Simulation summary

| compound | space group | functional | calculated band gap [eV] | experimental value |
|---|---|---|---|---|
| platinum disulfide | P-3m1 | HSE06+D3 | 0.71 | band gap = 0.7 eV (powder, quoted from Hulliger) |
| InAsTe2 | R-3m | HSE06+D3 | 0.00 | - |
| Hg3(SeO4)(TeO3)2 | P2_1 | G0W0 with spin-orbit coupling | 3.90 | - |
| PtSnS | R3 | r2SCAN+rVV10 | 0.96 | - |
| calcite-type ScBO3 | R-3c | HSE06 | 6.30 | - |
| MnGe3Te4 | R3m | HSE06 | 0.81 | - |
| BeAs2O6 | P-31m | DD-r2SCANH with spin-orbit coupling | 6.01 | - |
| dipotassium ditelluride | P6_3/mmc | HSE06 | 1.46 | - |
| Rb2CeCl6 | Fm-3m | HSE06 | 3.33 | - |
| Rb2AgInF6 | I4/m | HSE06 | 4.08 | - |
| Pd3C2O2 | P-31m | r2SCAN+rVV10 | 0.00 | - |
| KNa2Cu3P2 | R-3m | HSE06 with spin-orbit coupling | 1.23 | - |
| LiCdAl3As4 | P63mc | HSE06+D3 | 2.05 | - |
| Zr6PtBi2 | P-62m | r2SCAN | 0.00 | - |
| CsNaHfO3 | I4mm | r2SCAN | 4.24 | - |
| Ag2GaTe2I | I-4m2 | HSE06 | 0.82 | - |